Task: estimate the DFT (PBEsol) result for Mg₂PbS₂Se₂Sn (Cm) (+2% uniaxial strain along [001], other dimensions held) (remark: without LO-TO splitting).
Answer: highest phonon wavenumber at q = 0 (without LO–TO splitting) 248 cm^-1

Q: What does AM05 give for V3Al (P4/mmm)?
A: The volume is 14 A^3/atom.

Experiment gives unstrained Ge (Fd-3m) a volume of 22.63 Å³/atom (diffraction).
Task: estimate the GFN1-xTB (tight binding) result for lonsdaleite germanium (-3% uniaxial strain along [1-100]).
Answer: volume 24 A^3/atom

Task: estimate the EAM (force field) result for CuAl2-type NiTa₂ (+2% biaxial strain in the (100) plane, other dimensions held) (remark: without LO-TO splitting).
Answer: highest phonon wavenumber at q = 0 (without LO–TO splitting) 276 cm^-1